scandium niobate (ScNbO4) [P-4m2, #115], at 4 GPa by DFT (LDA) → mean atomic volume 9.8 A^3/atom
Ge2O6TiZr [R3m, #160] by DFT (PBEsol) (remark: doubtful) → conduction-band effective mass 1.43 m_0
SnSi4 [R-3m], -1.2% biaxial strain in the (10-10) plane by DFT (PBE) → mean atomic volume 22.8 A^3/atom
LiSbSe2 [Cm, #8], +3% (001) biaxial strain by DFT (LDA) → a 5.785 angstrom, lattice parameter b 5.782 angstrom, lattice parameter c 5.567 angstrom, calculated density 5.114 g/cm3, nearest-neighbor distance averaged over all atoms 2.626 angstrom, minimum first-shell distance around Sb 2.544 angstrom
Al5C6Ga5N2 [P3m1, #156] by PET-OMat-S (machine-learned potential) (remark: without LO-TO splitting) → ω_max(Γ) 790 cm-1
SrSc2ZrO6 [P21/c] by DFT (PBE) → calculated E_gap 3.07 eV
GeSb2Se2Te2, 2D sheet, +1.5% uniaxial strain along the shortest lattice vector by rVV10 (remark: doubtful) → electron affinity 5.71 eV
aluminum nitride (AlN), -1.5% [11-20] uniaxial strain by DFT (PBEsol) → calculated Eg^dir 4.218 eV [measured: unstrained AlN (P63mc): band gap = 6.1 eV]
InSbS3, sheet by DFT (PBEsol) → electron affinity 4.64 eV
ScInO3 [P63/mmc], -3% biaxial strain in the (10-10) plane by DFT (PBEsol) → average of the two in-plane principal stresses (tension taken as positive) -7.254 GPa
K2NbO6Ta [Amm2, #38] by DFT (PBEsol) → mean atomic volume 12.7 A^3/atom
wurtzite boron phosphide, -1% (0001) biaxial strain by DFT (r2SCAN) → directionally averaged hole effective mass (harmonic mean) 0.344 m_0, E_strain 3.754 meV atom⁻¹, average of the two in-plane principal stresses (tension taken as positive) -5.072 GPa
NaNbS2 [P63/mmc], +3% biaxial strain in the (11-20) plane by CHGNet 0.3.0 (machine-learned potential) → mean atomic volume 18.8 A^3/atom [measured: unstrained NaNbS2 (P63/mmc): volume = 17.81 Å³/atom (diffraction)]
AgAuBiPd [R-3m, #166], at 10 GPa by DFT (PBE) → a 4.683 angstrom, lattice parameter c 23.06 angstrom, calculated density 14.11 g/cm3, nearest-neighbor distance averaged over all atoms 2.859 angstrom, minimum first-shell distance around Bi 2.857 angstrom, longest Bi bond length in the first coordination shell 2.890 angstrom
lithium metathioborate (LiBS2) [P3m1, #156] by hybrid DFT (HSE06) → calculated E_gap 1.58 eV
AlCHfNb [P-3m1, #164] by PET-MAD-S 1.6 (machine-learned potential) → G_Hill 115.7 GPa, Young's modulus E in the Hill approximation 276.7 GPa, c11 294.0 GPa, c12 65.29 GPa, c13 90.65 GPa, c33 281.7 GPa